First-principles data

| Compound | Symmetry | System | Functional | Remark | Result | experiment |
|---|---|---|---|---|---|---|
| CsO₄Br | I4₁/amd | (001) surface, film 14.8 angstroms in thickness | BLYP | - | calculated electronic band gap 3.76 eV | - |
| ZrPt2S2Se4 | Cm | - | PET-MAD-S 1.6+D3(BJ) (machine-learned potential) | - | frequency of the lowest Γ-point optical mode (negative values denote imaginary frequencies) 24.68 1/cm | - |
| Pd₃Cu | P6₃/mmc | (0001) surface, film 11.1 angstroms in thickness | PBEsol | - | D(E) averaged from about 0.2 eV below to about 0.2 eV above E_F 1.255 states/eV per atom | - |
| Y₅TeSe₅ | C2/m | - | PBEsol | - | average volume per atom 25.9 Å³ per atom | - |
| Y₅Ga₃Ge | Cm | - | r²SCAN+D3(BJ)-ATM | - | average volume per atom 24.2 Å³ per atom | - |
| Hf₃ZrS₅Te₃ | Pm | tellurium-site iodine (I_{Te}) (next to 2 Hf and 1 Zr), 1/6 substitution | HSE06+D3(BJ) | doubtful | cell spin magnetic moment 0.487 μ_B; maximum local spin moment 0.094 μ_B | - |
| Y₂S₃ (yttrium sulfide) | Pnma | - | r²SCAN | - | average volume per atom 21.6 Å³ per atom | Y2S3 (P21/m): volume 23.57 Å³/atom (293 K, diffraction) |
| SnO₂ (tin dioxide) | Pnma | - | r²SCAN | - | heat of formation -1.75 eV per atom | SnO2 (tetragonal, P42/mnm): formation enthalpy -581 kJ/mol, or -2.01 eV/atom (293 K) |
| WRuNi₂ | I-4m2 | (100) surface, film 3.7 angstroms in thickness | HSE06 | doubtful: it includes the strain energy of another functional's geometry | surface energy σ 2.93 J/m² | - |
| BaMg2Ge2 | I4/mmm | (100) surface, 4.6 Å film | LDA | doubtful: it includes the strain energy of another functional's geometry | surface energy σ 0.98 J/m² | - |
| SnSe₅ | C2/m | tin-site aluminum (Al_{Sn}), 1/6 substitution | PET-OMat-S (machine-learned potential) | doubtful: it includes the strain energy of another functional's geometry | substitution energy E_sub -0.78 eV | - |
| MgYNiCu | F-43m | (110) surface, film 9.2 angstroms in thickness | PBEsol | - | workfunction 3.14 eV | - |